{"compound": "Ba₂CaAs₄", "space_group": "Fdd2, no. 43", "method": "r2SCAN+rVV10", "density ρ [g/cm^3]": 4.80, "formation energy with respect to competing phases [meV per atom]": 38, "cohesive energy [eV per atom]": 3.85}
{"compound": "cubic double perovskite strontium aluminum tantalate", "system": "point defect N_O", "method": "r2SCAN, against HSE06's band edges", "position of the defect's donor level below E_CBM [eV]": 3.84, "energy of the defect's acceptor level (E_VBM = 0) [eV]": 1.74, "depth of the deepest nitrogen defect level [eV]": 1.74}
{"compound": "Sr₆O₅(O₂)", "space_group": "P4/nmm, no. 129", "method": "r2SCAN", "density ρ [g/cm^3]": 4.93, "formation energy with respect to competing phases [meV per atom]": 16, "cohesive energy [eV per atom]": 5.11}
{"compound": "Cs₂TiTe₃", "space_group": "Cmcm, no. 63", "method": "r2SCAN+rVV10", "enthalpy of formation [eV per atom]": -1.15}
{"compound": "Mn₉Al", "space_group": "P4/nmm, no. 129", "method": "r2SCAN", "G [GPa]": 54, "Young's modulus of elasticity [GPa]": 131}
{"compound": "KY₂AgO₅", "space_group": "P4/mbm, no. 127", "method": "HSE06", "calculated direct band gap [eV]": 2.06}
{"compound": "RbAl2Hf2N5", "space_group": "P-3m1", "method": "HSE06", "calculated VBM–CBM gap [eV]": 2.63}
{"compound": "Au4Hf3O8", "space_group": "R-3m", "method": "r2SCAN", "enthalpy of formation [eV per atom]": -2.11}
{"compound": "rock-salt CaO", "space_group": "Fm-3m", "method": "r2SCAN", "enthalpy of formation [eV per atom]": -3.22, "lab value": "formation enthalpy = -635.1 kJ/mol (cubic, 298 K)"}
{"compound": "ScSbF₈", "space_group": "C2/m, no. 12", "method": "NEVPT2", "energy of the ⁴T2 crystal-field band of trivalent chromium [eV]": 1.76, "⁴A2→⁴T1(F) transition energy of Cr³⁺ [eV]": 2.77}
{"compound": "Pt₄Ge₈P", "space_group": "P4mm, no. 99", "method": "r2SCAN", "enthalpy of formation [eV per atom]": -0.13}
{"compound": "ordered Cs₀.₅Li₀.₅Sn", "space_group": "P6₃/mmc, no. 194", "method": "r2SCAN+rVV10", "enthalpy of formation [eV per atom]": -0.38}
{"compound": "AlBO₃ (aluminium orthoborate)", "space_group": "P2₁/c, no. 14", "method": "r2SCAN", "volume per atom [Å³ per atom]": 7.7, "lab value": "AlBO3 (R-3c): volume = 7.91 Å³/atom (diffraction)"}
{"compound": "TaOI3", "space_group": "P21/m", "system": "(10-1) surface", "method": "r2SCAN+rVV10", "IP [eV]": 5.71}
{"compound": "La₂Zr₃N₄", "space_group": "R-3m, no. 166", "method": "r2SCAN", "density ρ [g/cm^3]": 7.00, "formation energy with respect to competing phases [meV per atom]": 78, "cohesive energy [eV per atom]": 6.47, "electronic density of states at the Fermi level N(EF) [per eV per atom]": 0.58}
{"compound": "Rb₂Au", "space_group": "P4₂/mnm, no. 136", "method": "r2SCAN", "volume per atom [Å³ per atom]": 57.1}
{"compound": "KNa2Te", "space_group": "R3m", "method": "r2SCAN+rVV10", "volume per atom [Å³ per atom]": 38.2}
{"compound": "HfTaRu₂", "space_group": "Fm-3m, no. 225", "system": "(110) surface plane", "method": "r2SCAN", "specific surface energy [J/m2]": 2.08}
{"compound": "PrMg₃₅B₇₂", "space_group": "P6/mmm, no. 191", "method": "r2SCAN", "density ρ [g/cm^3]": 2.81, "formation energy with respect to competing phases [meV per atom]": 28, "electronic density of states at the Fermi level N(EF) [per eV per atom]": 0.23}
{"compound": "GdBi₁₇Te₁₇Se₁₈S", "space_group": "P1, no. 1", "method": "r2SCAN+rVV10", "volume per atom [Å³ per atom]": 31.5}
{"compound": "La₃NTe₃", "space_group": "Pnma, no. 62", "system": "(210) surface plane", "method": "r2SCAN+rVV10", "specific surface energy [J/m2]": 0.63}
{"compound": "TiNbPt₃", "space_group": "I4mm, no. 107", "system": "(001) surface plane, slab: large", "method": "the study of adsorption in BEEF-vdW (on RPBE's structures)", "BEEF-vdW ensemble spread of the H* binding energy [eV]": 0.10}
{"compound": "Ti3O5", "space_group": "C2/m", "method": "r2SCAN", "G [GPa]": 95, "Young's modulus of elasticity [GPa]": 245}
{"compound": "CeTh3O8", "space_group": "Pmmm", "method": "r2SCAN", "density ρ [g/cm^3]": 9.30, "formation energy with respect to competing phases [meV per atom]": 6, "cohesive energy [eV per atom]": 7.78}